First-principles data

Formula  Symmetry  System  Functional  Remark  Result  expt.
orthorhombic ordered Ge0.25Si0.75  Cmcm, orthorhombic  under biaxial strain of -1.5% in the (001) plane  PBEsol on HSE06 bands+SOC  doubtful  electron mobility at 300 K (mean over directions) 1205 cm²/(V s); electron mobility at 300 K (in the strained plane, on average) 690.5 cm²/(V s); electron mobility at 300 K (normal to the strained plane) 2233 cm²/(V s); hole mobility at 300 K (mean over directions) 1757 cm²/(V s); hole mobility at 300 K (in the strained plane, on average) 2391 cm²/(V s); hole mobility at 300 K (normal to the strained plane) 488.2 cm²/(V s)  -
Mg2SSe  P-4m2  +2.4% uniaxial strain along [001]  PBEsol on HSE06 bands+SOC  doubtful  electron mobility at 300 K (mean over directions) 239.2 cm²/(V s); electron mobility at 300 K (along the stress) 247.5 cm²/(V s); electron mobility at 300 K (across the stress, on average) 235.1 cm²/(V s); hole mobility at 300 K (mean over directions) 13.28 cm²/(V s); hole mobility at 300 K (along the stress) 7.051 cm²/(V s); hole mobility at 300 K (across the stress, on average) 16.39 cm²/(V s)  -
AlBAs2  P-4m2  -1.6% uniaxial strain along [001]  PBEsol on HSE06 bands+SOC  -  electron mobility at 300 K (mean over directions) 374.2 cm²/(V s); electron mobility at 300 K (along the stress) 136.3 cm²/(V s); electron mobility at 300 K (across the stress, on average) 493.2 cm²/(V s); hole mobility at 300 K (mean over directions) 875.3 cm²/(V s); hole mobility at 300 K (across the stress, on average) 922.8 cm²/(V s)  -
rhombohedral ordered Mg0.5Zn0.5Se0.5Te0.5  R3m, rhombohedral  under biaxial strain of +0.8% in the (0001) plane  PBEsol on HSE06 bands+SOC  -  electron mobility at 300 K (mean over directions) 564.2 cm²/(V s); electron mobility at 300 K (in the strained plane, on average) 574.9 cm²/(V s); electron mobility at 300 K (normal to the strained plane) 542.8 cm²/(V s); hole mobility at 300 K (mean over directions) 103.1 cm²/(V s); hole mobility at 300 K (in the strained plane, on average) 148.2 cm²/(V s); hole mobility at 300 K (normal to the strained plane) 12.84 cm²/(V s)  -
tetragonal MgAl2Se4  I-42m, tetragonal  -  PBEsol on HSE06 bands+SOC  -  electron mobility at 300 K (mean over directions) 389.7 cm²/(V s); electron mobility at 300 K (in the basal plane) 412.4 cm²/(V s); electron mobility at 300 K (along c) 344.3 cm²/(V s)  -
MgScIrSi  F-43m  -  PBEsol on HSE06 bands+SOC  -  electron mobility at 300 K (mean over directions) 202.7 cm²/(V s)  -
wurtzite cadmium(II) sulfide  P63mc, hexagonal  -  PBEsol on HSE06 bands+SOC  -  electron mobility at 300 K (mean over directions) 386.7 cm²/(V s); electron mobility at 300 K (in the basal plane) 390.5 cm²/(V s); electron mobility at 300 K (along c) 379.0 cm²/(V s); electron mobility at 300 K (along the stress) 379.0 cm²/(V s); electron mobility at 300 K (across the stress, on average) 390.5 cm²/(V s); hole mobility at 300 K (mean over directions) 23.91 cm²/(V s)  electron mobility = 300 cm²/(V s) (1.4e+17 carriers per cm³, 300 K, Hall mobility, d.c. Hall effect), electron mobility = 265 cm²/(V s) (in the basal plane, 295 K, drift mobility, time of flight), electron mobility = 350 cm²/(V s) (300 K, undoped), hole mobility = 0.005 m²/(V s) (300 K, pure)
2H-carborundum  P63mc, hexagonal  -1.2% [1-100] uniaxial strain  PBEsol on HSE06 bands+SOC  -  electron mobility at 300 K (mean over directions) 1732 cm²/(V s); electron mobility at 300 K (along the stress) 1448 cm²/(V s); electron mobility at 300 K (across the stress, on average) 1875 cm²/(V s); hole mobility at 300 K (mean over directions) 302.6 cm²/(V s); hole mobility at 300 K (along the stress) 580.5 cm²/(V s); hole mobility at 300 K (across the stress, on average) 163.6 cm²/(V s)  unstrained SiC (4-layer polytype, P63mc): electron mobility = 900 cm²/(V s) (300 K, handbook's upper value for pure samples); unstrained SiC (phase not stated): hole mobility = 40 cm²/(V s) (300 K, drift mobility, purest material)
zinc-blende gallium monoarsenide  F-43m, cubic  under biaxial strain of +1% in the (110) plane  PBEsol on HSE06 bands+SOC  -  electron mobility at 300 K (mean over directions) 10200 cm²/(V s); electron mobility at 300 K (in the strained plane, on average) 10150 cm²/(V s); electron mobility at 300 K (normal to the strained plane) 10310 cm²/(V s); hole mobility at 300 K (mean over directions) 594.3 cm²/(V s); hole mobility at 300 K (in the strained plane, on average) 323.2 cm²/(V s); hole mobility at 300 K (normal to the strained plane) 1137 cm²/(V s)  unstrained GaAs (F-43m): hole mobility = 400 cm²/(V s) (low field); unstrained GaAs (cubic, F-43m): electron mobility = 8500 cm²/(V s) (300 K)
trigonal ordered In0.5Al0.5N  P3m1, trigonal  under 5 GPa pressure  PBEsol on HSE06 bands+SOC  -  electron mobility at 300 K (mean over directions) 875.2 cm²/(V s); electron mobility at 300 K (in the basal plane) 851.1 cm²/(V s); electron mobility at 300 K (along c) 923.3 cm²/(V s); hole mobility at 300 K (mean over directions) 37.55 cm²/(V s); hole mobility at 300 K (in the basal plane) 48.00 cm²/(V s); hole mobility at 300 K (along c) 16.64 cm²/(V s)  -
tetragonal ordered KMgP0.5As0.5  P4mm, tetragonal  -  PBEsol on HSE06 bands+SOC  -  electron mobility at 300 K (mean over directions) 269.6 cm²/(V s); electron mobility at 300 K (in the basal plane) 290.9 cm²/(V s); electron mobility at 300 K (along c) 227.2 cm²/(V s); hole mobility at 300 K (in the basal plane) 22.47 cm²/(V s); hole mobility at 300 K (along c) 1.595 cm²/(V s)  -
tetragonal ordered Mg0.5Zn0.5O  P-4m2, tetragonal  -  PBEsol on HSE06 bands+SOC  -  electron mobility at 300 K (mean over directions) 203.6 cm²/(V s); electron mobility at 300 K (in the basal plane) 206.7 cm²/(V s); electron mobility at 300 K (along c) 197.6 cm²/(V s); electron mobility at 300 K (in the strained plane, on average) 206.7 cm²/(V s); electron mobility at 300 K (normal to the strained plane) 197.6 cm²/(V s)  -
GaAl2P3  P3m1  at 8 GPa  PBEsol on HSE06 bands+SOC  -  electron mobility at 300 K (mean over directions) 567.0 cm²/(V s); electron mobility at 300 K (in the basal plane) 565.8 cm²/(V s); electron mobility at 300 K (along c) 569.3 cm²/(V s); hole mobility at 300 K (mean over directions) 156.4 cm²/(V s); hole mobility at 300 K (in the basal plane) 185.0 cm²/(V s); hole mobility at 300 K (along c) 99.32 cm²/(V s)  -
tetragonal MgIn2GeN4  I-42m, tetragonal  -  PBEsol on HSE06 bands+SOC  -  electron mobility at 300 K (mean over directions) 1085 cm²/(V s); electron mobility at 300 K (in the basal plane) 1098 cm²/(V s); electron mobility at 300 K (along c) 1060 cm²/(V s); hole mobility at 300 K (mean over directions) 51.91 cm²/(V s); hole mobility at 300 K (in the basal plane) 50.18 cm²/(V s); hole mobility at 300 K (along c) 55.38 cm²/(V s)  -
orthorhombic ordered In0.5Al0.5P0.5Sb0.5  Pmm2, orthorhombic  -  PBEsol on HSE06 bands+SOC  -  electron mobility at 300 K (mean over directions) 1511 cm²/(V s); hole mobility at 300 K (mean over directions) 486.8 cm²/(V s)  -
cubic LiTaIrGa  F-43m, cubic  -  PBEsol on HSE06 bands+SOC  -  electron mobility at 300 K (mean over directions) 294.2 cm²/(V s); hole mobility at 300 K (mean over directions) 430.1 cm²/(V s)  -